{"compound": "MgCaTe2", "space_group": "P4/mmm, no. 123", "method": "PBEsol", "mean atomic volume [Å³ per atom]": 28.8}
{"compound": "MnCoNiMg", "space_group": "F-43m, no. 216", "method": "r2SCAN", "mean atomic volume [Å³ per atom]": 12.6}
{"compound": "ordered Ba0.5Sr0.5AuSi2P3", "space_group": "Pm, no. 6", "method": "optB88-vdW", "mean atomic volume [Å³ per atom]": 23.2}
{"compound": "In2SnF4", "space_group": "I4/mmm", "method": "r2SCAN+rVV10", "mean atomic volume [Å³ per atom]": 18.0}
{"compound": "Mg5SSe4", "space_group": "Immm", "system": "at 6 GPa", "method": "PET-OMAD-S (machine-learned potential)", "mean atomic volume [Å³ per atom]": 18.2}
{"compound": "Ag2ZnSiSSe3", "space_group": "Cm, no. 8", "method": "LDA", "mean atomic volume [Å³ per atom]": 22.1}
{"compound": "LaCu2BiO2Se2", "space_group": "P4mm, no. 99", "system": "biaxially strained by +1.5% in the (100) plane", "method": "r2SCAN", "mean atomic volume [Å³ per atom]": 18.1}
{"compound": "Hf2AlSi2", "space_group": "Immm", "method": "r2SCAN+SOC", "mean atomic volume [Å³ per atom]": 16.6}
{"compound": "L21 TaFe2Al", "system": "biaxially strained by +1.6% in the (110) plane", "method": "r2SCAN", "mean atomic volume [Å³ per atom]": 12.9}
{"compound": "Cu2ZnSnS4", "space_group": "I-42m, no. 121", "system": "uniaxial [100] strain of +3%", "method": "PBEsol", "mean atomic volume [Å³ per atom]": 19.5, "measured": "unstrained Cu2ZnSnS4 (I-4): volume 20.02 Å³/atom (293 K, diffraction)"}
{"compound": "ordered NbAs0.125P0.875", "space_group": "Cmm2, no. 35", "system": "pressure: 12 GPa", "method": "r2SCAN+rVV10", "mean atomic volume [Å³ per atom]": 15.2}
{"compound": "BaSrTiTe2Se2", "space_group": "P2_1, no. 4", "method": "r2SCAN", "mean atomic volume [Å³ per atom]": 34.7}
{"compound": "K2NaIrH6", "space_group": "Fm-3m, no. 225", "method": "PBEsol", "mean atomic volume [Å³ per atom]": 12.8}
{"compound": "ordered InSe0.75S0.25", "space_group": "R3m, no. 160", "system": "pressure: 0.5 GPa", "method": "r2SCAN+D4", "mean atomic volume [Å³ per atom]": 28.4}
{"compound": "YSc3C2", "space_group": "R-3m, no. 166", "method": "PBEsol", "mean atomic volume [Å³ per atom]": 18.6}
{"compound": "NaYS2", "space_group": "R-3m", "method": "PBEsol", "mean atomic volume [Å³ per atom]": 22.1, "measured": "volume 22.49 Å³/atom (302 K, diffraction)"}
{"compound": "TiSi3C4", "space_group": "P-4m2, no. 115", "method": "PBEsol", "mean atomic volume [Å³ per atom]": 11.0}
{"compound": "YNi2Al", "space_group": "P6_3/mmc, no. 194", "method": "MACE-MPA-0 (machine-learned potential)", "mean atomic volume [Å³ per atom]": 16.9}
{"compound": "Cs2PtCl2Br2", "space_group": "Pmm2, no. 25", "system": "biaxially strained by -1% in the (001) plane", "method": "PBEsol", "mean atomic volume [Å³ per atom]": 37.6}
{"compound": "Mg3BN3", "space_group": "P4/mmm, no. 123", "system": "uniaxial [110] strain of -1.2%", "method": "rSCAN", "mean atomic volume [Å³ per atom]": 10.5, "measured": "unstrained Mg3BN3 (P63/mmc): volume 12.46 Å³/atom (diffraction)"}
{"compound": "PbO2", "space_group": "I4_1/amd, no. 141", "system": "biaxially strained by -3% in the (100) plane", "method": "LDA", "mean atomic volume [Å³ per atom]": 14.5, "measured": "unstrained PbO2 (P42/mnm): volume 13.87 Å³/atom (diffraction)"}
{"compound": "ordered Cd0.25Mg0.75Te", "space_group": "Pmm2, no. 25", "method": "r2SCAN", "mean atomic volume [Å³ per atom]": 34.1}
{"compound": "MgGa4O7", "space_group": "C2/c, no. 15", "system": "pressure: 1.5 GPa", "method": "r2SCAN", "mean atomic volume [Å³ per atom]": 12.1}
{"compound": "Sn2HfO4", "space_group": "P4_2/mbc, no. 135", "method": "MACE-MPA-0 (machine-learned potential)", "mean atomic volume [Å³ per atom]": 17.5}